DFT results

hexagonal N₂₁Nb₁₅Si₄ (#187) was studied in Meep, on r2SCAN, where its wire-grid extinction ratio at 248 nm equals 44.6 dB and its wire-grid transmittance at 248 nm equals 42 %. Within anisotropic Eliashberg theory in r2SCAN, orthorhombic B₄MgSc (#51) is found to have a superconducting temperature by anisotropic Eliashberg theory in r2SCAN of 0.0 K. Within r²SCAN, orthorhombic Al₇Cu₂₄MgS₃₂ (#35) is found to have a computed band gap of 0.00 eV. Within r²SCAN, trigonal cerium oxyselenide (#164) is found to have a density of 6.52 g/cm³ and a cohesive energy of 6.55 eV/atom. orthorhombic As₂B₆P (#70) was studied in r2SCAN+rVV10, where its bulk modulus equals 68 GPa. Within DD-RSH-CAM with spin-orbit coupling, orthorhombic AsGeInSi (#31) is found to have a computed band gap of 0.89 eV. Within r²SCAN, cubic ordered Mg₀.₂₅Zn₀.₇₅O (#215) is found to have a formation energy of -1.93 eV/atom. Within optB86b-vdW, ZnSe (P4/nmm) is found to have a volume of 22.3 Å³/atom. Measurements on ZnSe (F-43m) find a volume of 22.55 Å³/atom (diffraction). Within Boltzmann equation in r2SCAN+U, rhombohedral ScCm₇Mo₆O₃₀ (#148) (temperature: 300) is found to have a mean width of the phonons, as a share of their frequency, in r2SCAN+U at 300 K of 3.5 % and a share of the lattice thermal conductivity that is tunnelling between modes at 300 K by the Boltzmann equation in r2SCAN+U of 40.17 %. orthorhombic AlLiSi (#65) was studied in r²SCAN, where its computed band gap equals 0.00 eV. monoclinic Cs₃InSb₂ (#12) (temperature: 300) was studied in r²SCAN, where its lattice thermal conductivity along c at 300 K by the Boltzmann equation in r2SCAN equals 0.17 W/(m K). Within G0W0@r2SCAN, hexagonal MoS₂Tl (#194) (start: r²SCAN) is found to have a lifetime of electrons at 2 eV by G0W0 of 3.6 fs, an inelastic mean free path of electrons at 2 eV by G0W0 of 1.5 nm, a lifetime of holes at 2 eV by G0W0 of 10.2 fs, an inelastic mean free path of holes at 2 eV by G0W0 of 2.9 nm and an inelastic mean free path of electrons at 5 eV by G0W0 of 1.8 nm. GaSi2As (R3m) was studied in r²SCAN, where its formation energy equals -0.20 eV/atom. The (001) surface of GeSi3C4 (P-4m2) was studied in r²SCAN (remark: may be polar), where its surface energy equals 2.53 J/m2. Within r²SCAN, the (110) surface of Zr3Ni2AlN (Fd-3m) (no spin) is found to have a surface energy of 2.15 J/m2. tetragonal Al₅Cu₃Y₂ (#99) was studied in r²SCAN, where its phonon-limited resistivity at 300 K along the best direction equals 11.81 μΩ cm, its ratio of the highest to the lowest resistivity by direction equals 1.79, its phonon-limited resistivity at 77 K by Ziman's formula in r2SCAN equals 2.05 μΩ cm, its rise of the phonon-limited resistivity with temperature at 300 K in r2SCAN equals 0.372 % per K, its Drude lifetime of the electrons at 300 K in r2SCAN equals 14.2 fs and its plasma energy in r2SCAN equals 4.99 eV. Within r²SCAN, orthorhombic Ge₄Pt (#68) is found to have a redness a* less yellowness b* of 4.0. Within r²SCAN, orthorhombic Au₂O₃Si (#63) (temperature: 300) is found to have a lattice thermal conductivity along c at 300 K by the Boltzmann equation in r2SCAN of 10.20 W/(m K). rhombohedral Rh₂S₃Sn₃ (#148) was studied in r2SCAN+rVV10, where its volume equals 20.6 Å³/atom. CuScS2 (Pnma) was studied in r2SCANh (remark: without LO-TO splitting), where its highest zone-center phonon equals 403 cm-1. the monoclinic Hg₂PoSe(0 0 1) surface (#10) was studied in r2SCAN+rVV10, where its work function equals 4.53 eV. Within r²SCAN, cubic C₃Lu₂Sc₂ (#199) (temperature: 600, carriers: holes, doping: 19) is found to have a longitudinal modulus, as AMSET was given it of 162 GPa. Within r²SCAN, Ca2HgGe (Fm-3m) is found to have a shear modulus of 33 GPa and a Young's modulus of 80 GPa. Within HSEsol, orthorhombic Br₅CaK (#62) is found to have a formation energy of -1.48 eV/atom. Within PBEsol, cubic CdNTi₃ (#221) is found to have a magnetic moment of 0.00 μB/atom. Within r²SCAN, hexagonal scandium monoselenide (#194) is found to have a resistivity at 300 K of 34.3 μΩ cm. Within PBEsol, rhombohedral Cu₃Ir₂ (#166) is found to have a shear modulus of 112 GPa and a Young's modulus of 290 GPa. Within r2SCAN, at 0 K, by one route, monoclinic GeIn₄Se₈Tl₂ (#4) is found to have a spontaneous polarisation of 2.9 μC/cm². cubic Ag₇Mg (#225) was studied in r²SCAN, where its magnetic moment equals 0.00 μB/atom. Within r2SCAN's bands fitted to HSE06's (with spin-orbit coupling), Ca2FePdH6 (P-3m1) is found to have a band gap of the bands used, in HSE06 with spin-orbit coupling, negative for an overlap of 1.80 eV. Within r²SCAN, monoclinic Bi₂CaO₄ (#15) is found to have a density of 7.01 g/cm³, an energy above competing phases of -13 meV/atom and a cohesive energy of 4.45 eV/atom. Within r2SCAN+rVV10, monoclinic Cu₂Se₂SnTe₂Zn (#5) is found to have a volume of 25.4 Å³/atom.